Simulation summary

A sheet of ZrTiSe2Te2 [Pm] (2 layers) was studied in r2SCAN, where its WF equals 5.1 eV.
Within PBE, a (010) slab of orthorhombic B$_{5}$N$_{2}$P$_{3}$ [Imm2] (7.4 Å thick layer) is found to have a WF of 5.5 eV.
Within PBE, a (0001) slab of hexagonal MoPb$_{2}$ [P6$_{2}$22] (10.1 Å thick layer) is found to have a WF of 4.2 eV.
A (0001) slab of trigonal TaGeSi [P3$_{2}$12] (4.4 Å thick layer) was studied in PBE, where its WF equals 4.4 eV.
A (001) slab of B20 CoGe [P2$_{1}$3] (11.6 Å thick layer) was studied in PBE, where its WF equals 4.5 eV.
A (11$\bar{2}$0) slab of hexagonal MoRh [P$\bar{6}$m2] (4.1 Å thick layer) was studied in PBE, where its WF equals 4.5 eV.
A (110) slab of tetragonal SrSnP [P4/nmm] (9.2 Å thick layer) was studied in PBEsol, where its WF equals 3.5 eV.
An ultrathin sheet of monoclinic Hf$_{2}$ZrSe$_{5}$Te [Cm] (2-layer-thick film) was studied in PBE+D3(BJ) (remark: doubtful), where its WF equals 5.1 eV.
A (100) slab of orthorhombic ordered PdGe$_{0.5}$Si$_{0.5}$ [Pmn2$_{1}$] (7.0 Å thick layer) was studied in revPBE, where its WF equals 4.3 eV.
A (110) film of TiFe (about 8 Å thick, with Ru for the outermost Fe) was studied in rev-vdW-DF2, where its WF equals 5.0 eV.
A (11$\bar{2}$0) slab of rhombohedral Mg$_{2}$Sn$_{2}$As$_{3}$ [R3m] (4.1 Å thick layer) was studied in PBE, where its WF equals 4.7 eV.
A (001) slab of gamma-TiCu (17.5 Å thick layer) was studied in PBEsol, where its WF equals 4.3 eV.
Within rVV10, a (11$\bar{2}$0) slab of hexagonal FeTe [P6$_{3}$/mmc] (8.0 Å thick layer) is found to have a WF of 4.7 eV. In experiments on FeTe (P4/nmm), the work function is 4.43 eV (film, 10 layers, (001) face, UPS).
Within PW91, a (010) slab of orthorhombic ReCoP [Pnma] (7.5 Å thick layer) is found to have a WF of 5.1 eV.
The (100) surface of Co2NiSi6 [I4/mmm] (7.5 Å film) was studied in PBEsol (remark: doubtful: the cell's symmetry or starting geometry may have kept it from a lower structure), where its WF equals 5.1 eV.
A (110) slab of tetragonal ordered W$_{0.5}$Mo$_{0.5}$GeSi [P4mm] (9.3 Å thick layer) was studied in PBE, where its WF equals 4.3 eV.
A (010) slab of orthorhombic PtPd$_{2}$Ni$_{3}$Si$_{3}$ [Amm2] (21.3 Å thick layer) was studied in PBE, where its WF equals 4.7 eV.
Within PBE, a (110) slab of fcc Ni (9.9 Å thick layer) is found to have a WF of 4.5 eV. When the (110) surface of Ni (Fm-3m) is measured, the work function is 5.04 eV (fcc, single crystal, (110) face, photoemission).
A (10$\bar{1}$0) slab of trigonal Hf$_{2}$TiC$_{3}$ [P$\bar{3}$m1] (8.3 Å thick layer) was studied in PBEsol, where its WF equals 3.7 eV.
A (100) slab of tetragonal FeCoNi [I4mm] (4.9 Å thick layer) was studied in PBEsol, where its WF equals 4.6 eV.
Within r2SCAN, a (010) slab of orthorhombic HfTiN [Cmmm] (7.5 Å thick layer) is found to have a WF of 3.6 eV.
An ultrathin sheet of trigonal NbSSe [P3m1] (1-layer) was studied in LDA (remark: doubtful), where its WF equals 5.1 eV.
A sheet of NbSe2 [P63/mmc] (1 layer) was studied in PBE+D3(BJ), where its WF equals 5.5 eV. When NbSe2 (P63/mmc) is measured, the work function is 5.9 eV.
Within PBEsol, a (110) slab of tetragonal NbP [I4$_{1}$md] (5.8 Å thick layer) is found to have a WF of 3.9 eV.